With PBE0, we obtain for the cesium zinc tin selenide Cs2ZnSn3Se8 (space group P2_12_12_1, No. 19) (remark: it relaxed far from the starting structure) an average volume per atom of 36 Å³ per atom. In experiments on it, the volume is 32.44 Å³/atom (293 K, diffraction).
With GGA-PBE, we obtain for cubic Laves phase Al2Gd an average volume per atom of 21 Å³ per atom.
Calculations on Li2BeF4 (space group R-3) with revPBE yield an average volume per atom of 12 Å³ per atom. In the lab, Li2BeF4 (R-3) shows a volume of 10.82 Å³/atom (diffraction).
Calculations on Tb2Ba3P4S16 (space group Pbcn, No. 60) with r2SCAN0 yield an average volume per atom of 25 Å³ per atom. When Tb2Ba3P4S16 (Pbcn) is measured, the volume is 24.74 Å³/atom (293 K, diffraction).
Calculations on CdI2-type GeI2 (space group P-3m1) with optB88-vdW yield an average volume per atom of 36 Å³ per atom. In experiments on GeI2 (P-6m2), the volume is 32.94 Å³/atom (diffraction).
With PBE0, we obtain for IrO2 (space group P42/mnm) an average volume per atom of 10 Å³ per atom. Experiment gives IrO2 (P42/mnm) a volume of 10.68 Å³/atom (diffraction).
With r2SCAN+rVV10, we obtain for CdI2-type TiCl2 (space group P-3m1) an average volume per atom of 22 Å³ per atom.
With optB86b-vdW, we obtain for tetragonal MoSrO4 an average volume per atom of 15 Å³ per atom. Experimentally, it has a volume of 14.71 Å³/atom (diffraction).
With PBE0, we obtain for Ta4AlC3 (space group P63/mmc) an average volume per atom of 13 Å³ per atom. When it is measured, the volume is 12.64 Å³/atom (293 K, diffraction).
Calculations on hexagonal close-packed Lu with optB86b-vdW yield an average volume per atom of 28 Å³ per atom. In experiments on it, the volume is 29.69 Å³/atom (diffraction).
Calculations on defect chalcopyrite Ga2CdS4 with rVV10 yield an average volume per atom of 23 Å³ per atom. In experiments on it, the volume is 22.37 Å³/atom (diffraction).
With SCAN, we obtain for Ba3GeS5 (space group Pnma) an average volume per atom of 28 Å³ per atom. Measurements on it find a volume of 27.49 Å³/atom (296 K, diffraction).